DFT results

We ran r2SCAN meta-GGA on monoclinic Gd₂O₃ [C2/m] and found that its bandgap pressure coefficient α_P is 12.3 meV/GPa, its calculated derivative of the band gap with respect to ln V is -1.75 eV, its calculated rate of change of the minimum vertical gap with the natural logarithm of volume is -1.81 eV, its d ln μ/d ln V of the magnetic moment μ is 0.02 and its bulk modulus (K) is 142 GPa. In experiments on it, the bulk modulus is 114 GPa (powder, sonic resonance).

We ran r2SCAN meta-GGA on KHgPdF₆ [C2] and found that its volume is 17.8 Å³/atom.

When MgAl₂O₄ [R3m] is calculated with r2SCAN meta-GGA, the E_form is -3.21 eV per atom. When MgAl2O4 (spinel, Fd-3m) is measured, the formation enthalpy is -2299.9 kJ/mol.

We ran r²SCAN+rVV10 on CaGd₂Te₄ [P2/m] and found that its m* of holes at 7° from the normal to (100) is 0.61 mₑ, its hole effective mass along b is 0.67 mₑ and its m_h* (7° from c) is 0.90 mₑ.

We ran r2SCAN meta-GGA on CsRe3O6F10 [P-1] and found that its formation energy relative to the convex hull is 0.0 meV/atom, its cohesive energy E_c is 4.75 eV per atom, its calculated density is 4.83 g/cc and its formation energy per atom including spin-orbit coupling is -2.280 eV per atom.

When NaGaP₂Se₆ [P3̄1c] is calculated with r²SCAN+rVV10, the volume is 24.4 Å³/atom.

We ran r2SCAN meta-GGA on LaPt₂O₄ [I4₁/a] and found that its Fermi-level density of states g(E_F) in the presence of SOC is 0.47 per eV per atom and its cohesive energy including spin-orbit coupling is 5.44 eV per atom.

When BiIn2MoO8 [Cmmm] is calculated with r2SCAN meta-GGA, the Bi 6s projected DOS at the Fermi level (states/eV per Bi atom) is 0.27, the Bi 6p projected DOS at the Fermi level (states/eV per Bi atom) is 0.024, the In 5s projected DOS at the Fermi level (states/eV per In atom) is 0.004, the In 5p projected DOS at the Fermi level (states/eV per In atom) is 0.009, the Mo 4d projected DOS at the Fermi level (states/eV per Mo atom) is 0.28 and the O 2p projected DOS at the Fermi level (states/eV per O atom) is 0.10.